First-principles data

| crystal | space group | system | method | calculated width of the largest electronic gap close to EF [eV] | calculated energy gap between occupied and unoccupied states [eV] | experiment |
|---|---|---|---|---|---|---|
| InAlPAs | P3m1 | - | rVV10 | 0.617 | 0.617 | - |
| MgTa2O6 | P42/mnm | Zr substituting for Ta, 25% Zr | GGA-PBEsol | 3.292 | 0.000 | MgTa2O6 (P42/mnm): optical gap = 4.28 eV (at an unstated temperature, from the absorption edge in transmission, on a single crystal) |
| InGa4AlN6 | P3m1 | neutral N vacancy (site 2 of 6), 36-atom cell | PBEsol+D3 | 0.996 | 0.000 | - |
| monoclinic Mg2CdZn2O5 | Cm | neutral H interstitial, 30 atoms/cell | LDA | 0.674 | 0.000 | - |